tetragonal magnesium mercury zinc selenide Mg₂HgZn₂Se₅ (I-4m2), at 1.5 GPa by r2SCAN+D4+SOC => volume 24.5 Å3/atom
Ca2AuAg (Fm-3m) by DFT (r2SCAN) => volume 24.0 Å3/atom
CsCl-type FeSi by rev-vdW-DF2 => volume 10.4 Å3/atom
orthorhombic Al₄NAs₃ (Pmm2) by DFT (r2SCAN) => volume 19.0 Å3/atom
tetradymite-type Bi₂Se₂Te, +0.75% biaxial strain in the (0001) plane by PET-OMat-S+D3(BJ) (machine-learned potential) => volume 30.3 Å3/atom [lab value: unstrained Bi2Se2Te (R-3m): volume = 29.43 Å³/atom (diffraction)]
Sc2InGa3N6 (Pm) by DFT-PBEsol => volume 10.5 Å3/atom
tetragonal CaAg₅In intermetallic (I-4m2) by LAK => volume 22.2 Å3/atom
triclinic aluminum gallium selenide Al₃GaSe₈ (P1) by r2SCAN+D3(BJ) => volume 25.9 Å3/atom
tetragonal yttrium gallium aluminum carbide Y₂GaAlC (P4/mmm) by PET-OMat-S (machine-learned potential) => volume 19.4 Å3/atom
orthorhombic calcium cadmium copper oxide CaCdCu₄O₆ (Pmm2), -1.5% biaxial strain in the (100) plane by hybrid DFT (HSE06) => volume 11.9 Å3/atom
monoclinic Sn₄Te₃Se (C2) by hybrid DFT (HSE06) => volume 31.8 Å3/atom
rhombohedral Ge₂Si₃C₂ (R3m), at 6 GPa by hybrid DFT (HSE06) => volume 14.2 Å3/atom
CaAl4 (I4/mmm) by LAK => volume 20.9 Å3/atom
tetragonal NbNi₂Al intermetallic (P4/mmm) by DFT (r2SCAN) => volume 12.8 Å3/atom
LaBi2O4Br (P4/mmm), +1.6% uniaxial strain along [100] by r2SCAN+D3(BJ)-ATM => volume 18.4 Å3/atom
tetragonal Te (P4₁) by BEEF-vdW => volume 40.2 Å3/atom [lab value: Te (P3121): volume = 34.00 Å³/atom (diffraction)]
Y2SnS4 (C2/m) by DFT (LDA) => volume 24.9 Å3/atom
monoclinic CsK₂RbAu₂P₂ (Pm) by PET-MAD-S 1.6 (machine-learned potential) => volume 30.8 Å3/atom
TiTa2Si2 (P4/mbm) by DFT (r2SCAN) => volume 15.3 Å3/atom
Ba2ScSbO6 (Fm-3m), +1.5% biaxial strain in the (001) plane by optB88-vdW => volume 14.7 Å3/atom
hexagonal MgRh₅ intermetallic (P-62m) by hybrid DFT (HSE06) => volume 13.9 Å3/atom
tetragonal BaCdIn₃ intermetallic (I4mm) by r2SCAN+rVV10 => volume 28.8 Å3/atom
B2 NiMn (Pm-3m), +4.5% uniaxial strain along [111] by HISS => volume 13.4 Å3/atom [lab value: unstrained NiMn (Pm-3m): volume = 13.23 Å³/atom (diffraction)]
trigonal GaB₂P₃ (P3m1) by DFT-PBEsol => volume 14.1 Å3/atom
SnGe4C (I-4m2), at 3 GPa by DFT-PBEsol => volume 19.7 Å3/atom
Zn5Se4Te (R3m) by r2SCAN-L => volume 24.0 Å3/atom
CaS2 (Immm) by DFT (r2SCAN) => volume 23.5 Å3/atom
trigonal mercury telluride HgTe (P3₂21) by hybrid DFT (HSE06) => volume 33.3 Å3/atom [lab value: HgTe (F-43m): volume = 33.70 Å³/atom (diffraction)]
Ti3Nb3Ir2 (Pmm2) by DFT (r2SCAN) => volume 16.3 Å3/atom
trigonal AlBP₂ (P3m1) by mBEEF => volume 15.8 Å3/atom
tetragonal VPd₂Zn intermetallic (P4/mmm) by DFT-PBEsol => volume 13.7 Å3/atom
WCo2Ni (I4/mmm) by DFT (LDA) => volume 11.0 Å3/atom